Computed values

We ran DFT (r2SCAN) on α-Mg3Bi2 (P-3m1, No. 164) and found that its theoretical smallest direct gap is 0.406 eV.
We ran DFT-PBEsol on YScN2 (P4/mmm, No. 123) (+1% strain applied along the [110] axis) (remark: without LO-TO splitting) and found that its highest zone-center phonon is 526 cm-1.
We ran revPBE on Ta2NbP3 (P-6) and found that its lowest optical phonon at the zone centre (negative if imaginary) is 33.80 cm⁻¹.
As measured, BeTe (F-43m) has a highest zone-centre phonon of 461 cm⁻¹ (film, Raman scattering). When wurtzite BeTe (P63mc) (-0.75% biaxial strain in the (0001) plane) is calculated with DFT-PBEsol (remark: without LO-TO splitting), the highest zone-center phonon is 514 cm-1.
We ran DFT-PBEsol on MoP2 (C2/m, No. 12) (-2% strain applied along the [010] axis) and found that its longest distance from P to its first shell of neighbours is 2.776 Å and its mean transverse strain is 0.346 %.
When ordered Ba0.5Sr0.5Zr0.5Ti0.5O3 (Pmmm, No. 47) (under an applied pressure of 2 GPa) is calculated with DFT-PBE, the longest distance from Ti to its first shell of neighbours is 2.051 Å and the change in volume is -1.231 %.
We ran DFT-PBEsol on HfNb2MoN4 (P2/m) and found that its shortest distance from Nb to its first shell of neighbours is 2.211 Å and its longest distance from Nb to its first shell of neighbours is 2.226 Å.
When Ag2PbSnSe4 (I-4, No. 82) is calculated with DFT-PBE, the electron effective mass is 0.41 m_e.